First-principles data

tetragonal LiMgAs (space group P4/nmm, #129), (100) surface plane, 5.9 Å film | hybrid DFT (HSE06) | calculated band gap: 0.00 eV
tetragonal hafnium oxide, (100) surface plane, 9.0 Å film | PBE+rVV10L | calculated band gap: 3.03 eV [measured: bulk HfO2 (monoclinic, P21/c): band gap 6.0 eV (approximate)]
rhombohedral In2CTe (space group R3m, #160), (11-20) surface plane, 7.9 Å film | DFT-PBEsol | calculated band gap: 0.68 eV
β-silicon nitride, (0001) surface plane, 5.8 Å film | AM05 | calculated band gap: 2.28 eV [measured: bulk Si3N4 (amorphous): band gap 5.0 eV (approximate value)]
ScAlN2 (space group P-6m2), (11-20) surface, 3.5 Å film | DFT-PBE | calculated band gap: 1.21 eV
orthorhombic SrLa2O4 (space group Cmcm, #63) | HSE06@PBE | calculated band gap: 4.39 eV
monoclinic Pb4HfZr3S12 (space group Pm, #6) | DFT (r2SCAN) | calculated band gap: 1.26 eV
orthorhombic Ga3Al2As5 (space group Imm2, #44), (100) surface plane, 6.1 Å film | PBE0@PBE | calculated band gap: 1.55 eV [measured: Al0.40Ga0.60As (alloy, F-43m): band gap 1.92 eV (film, 296 K, band-edge photoluminescence peak energy, composition by AES)]
rhombohedral MgZn2S3 (space group R3m, #160), (11-20) surface plane, 7.7 Å film | r²SCAN+rVV10 | calculated band gap: 3.40 eV
SiP (silicon phosphide), two-dimensional structure | DFT (r2SCAN) | calculated band gap: 2.21 eV
rhombohedral HgSnCO (space group R3m, #160), (11-20) surface plane, 7.2 Å film | DFT (r2SCAN) | calculated band gap: 0.85 eV
rhombohedral Al2S3 (aluminum sulfide) (space group R-3c, #167), (10-10) surface plane, 5.2 Å film | DFT (r2SCAN) | calculated band gap: 3.42 eV [measured: bulk Al2S3 (α, P61): band gap 4.1 eV (300 K)]
B3 magnesium oxide | PBE0@PBE | calculated band gap: 5.80 eV [measured: MgO (rock-salt, Fm-3m): band gap 7.8 eV (approximate)]
trigonal TiSnSe (space group P3m1, #156), (11-20) surface plane, 8.4 Å film | DFT-PBE | calculated band gap: 0.00 eV
rhombohedral Ga2TeSe (space group R3m, #160), two-dimensional structure, 1 layer | r²SCAN+D3(BJ) | calculated band gap: 1.70 eV [measured: GaTe0.5Se0.5 (alloy, monoclinic, C2/m): band gap 1.8 eV (nanostructure, photoluminescence)]
γ-tellurium dioxide (space group P212121, #19), (010) surface plane, 5.1 Å film | HSE06@PBE | calculated band gap: 4.47 eV [measured: bulk TeO2 (α, P41212): optical gap 3.75 eV]
monoclinic CdSnO3 (cadmium metastannate) (space group C2/m, #12) | HSE06@PBE | calculated band gap: 1.88 eV [measured: CdSnO3 (perovskite): band gap 3.0 eV]
cubic TiCoBi (space group F-43m, #216), (110) surface plane, 4.2 Å film | DFT (r2SCAN) | calculated band gap: 0.24 eV
SiGe (space group Pmma) | DFT-PBEsol | calculated band gap: 0.18 eV [measured: Si0.5Ge0.5 (alloy, amorphous): optical gap 1.43 eV (film, hydrogenated a-Si,Ge:H, about 50 at.% Ge, magnetron sputtered, Tauc plot)]
BiSbTeSe2, two-dimensional structure | HSE06@PBE | calculated band gap: 0.96 eV
NbMoReS6 (space group Cm), sheet, 3 layers | PBE0 | calculated band gap: 1.77 eV
tetragonal Hf5TiCr2N8 (space group I4/mmm, #139) | vdW-DF2 | calculated band gap: 0.00 eV
trigonal ZrTe2 (zirconium ditelluride) (space group P-3m1, #164), two-dimensional structure, 1 layer | DFT-PBE | calculated band gap: 0.00 eV
GaBi (gallium bismuthide), thin (110)-oriented layer, about 9 Å thick, with As for the outermost Bi | HSEsol | calculated band gap: 0.44 eV